Computed values

[PBE] ScGa2AlN4 in P3m1, neutral missing Ga atom (V_Ga) (site 1 of 2), cell size N_atoms = 32: highest spin magnetic moment among all atomic sites = 0.483 μB
[PBE+U] KRb3Ni2O4 in Amm2: highest spin magnetic moment among all atomic sites = 1.536 μB
[rVV10] GeBi2Sb2Te7 in P3m1, neutral missing Bi atom (V_Bi) (site 1 of 2), cell size N_atoms = 48: highest spin magnetic moment among all atomic sites = 0.097 μB
[LDA] manganese molybdate(001) surface in P2/c, 9.5-Å-thick slab (remark: not the ground state): highest spin magnetic moment among all atomic sites = 2.796 μB
[PBEsol] Zn2STe in R3m, In substituting for Zn (next to 3 S and 1 Te), 1 in 14: highest spin magnetic moment among all atomic sites = 0.223 μB
[r2SCAN] GaAlAsSb in R3m, neutral As-on-Ga antisite (As_Ga), 28-atom supercell, +0.8% in-plane biaxial strain, (0001)-oriented in the ordered crystal's frame: highest spin magnetic moment among all atomic sites = 0.000 μB
[PBEsol] K9Te3H2F in P-3m1, Sb substituting for Te (site 2 of 2), 1 in 6 (remark: doubtful): highest spin magnetic moment among all atomic sites = 0.534 μB
[HSEsol] ZrCr2N3 in Fmmm: highest spin magnetic moment among all atomic sites = 2.409 μB
[LDA] manganese phosphorus trisulfide in C2/m, two-dimensional crystal, 1 ML (remark: not the ground state): highest spin magnetic moment among all atomic sites = 4.035 μB
[r2SCAN+rVV10] copper chromium disulfide in R3m: highest spin magnetic moment among all atomic sites = 2.741 μB; vs expt.: ordered moment 2.37 μB (for Cr, by neutron diffraction)
[HSE06] GeCrTe3, two-dimensional crystal: highest spin magnetic moment among all atomic sites = 3.240 μB
[PBEsol] titanium tribromide, two-dimensional crystal: highest spin magnetic moment among all atomic sites = 0.788 μB
[PBEsol] alpha-LiH2N in I-4, neutral Li vacancy (13-fold site), 32-atom cell (remark: doubtful): highest spin magnetic moment among all atomic sites = 0.124 μB
[r2SCAN] chromium tantalate(110) surface in I4_1md, 9.3-Å-thick slab: highest spin magnetic moment among all atomic sites = 2.374 μB
[RPBE] NaLi5MnCl8 in Immm: highest spin magnetic moment among all atomic sites = 4.357 μB
[HSE06] ε-FeSi in P213, (001) surface, 4.4 Å film: highest spin magnetic moment among all atomic sites = 2.755 μB
[PBE] B2 HfCo(110) surface, 6.7-Å-thick slab (remark: doubtful): highest spin magnetic moment among all atomic sites = 0.001 μB
[PBEsol0] manganese pyrovanadate in C2/m: highest spin magnetic moment among all atomic sites = 3.963 μB; vs expt.: Mn2V2O7 (alpha, triclinic, P-1): ordered moment 5.19 μB (single crystal, for Mn, 4 K, single-crystal neutron diffraction refinement)
[PBE] K3TaNb2O9 in P4mm, neutral Nb vacancy (site 1 of 2), 30-atom cell: highest spin magnetic moment among all atomic sites = 0.579 μB
[WC] beta-silicon nitride, neutral missing N atom (V_N) (site 1 of 2), cell size N_atoms = 28: highest spin magnetic moment among all atomic sites = 0.208 μB
[r2SCAN] TiAl2GaO6 in R3: highest spin magnetic moment among all atomic sites = 0.900 μB
[PBEsol] Ge5HfN8 in I-4, substitutional Al impurity at the Ge site (Al_Ge) (site 2 of 2), 1 out of 10: highest spin magnetic moment among all atomic sites = 0.062 μB
[PBE] GeHf3O8 in C2, neutral missing Hf atom (V_Hf) (site 1 of 2), cell size N_atoms = 24: highest spin magnetic moment among all atomic sites = 0.370 μB
[r2SCAN] tantalum pentoxide in Pmmn, substitutional Hf impurity at the Ta site (Hf_Ta), x_Hf = 25%: highest spin magnetic moment among all atomic sites = 0.294 μB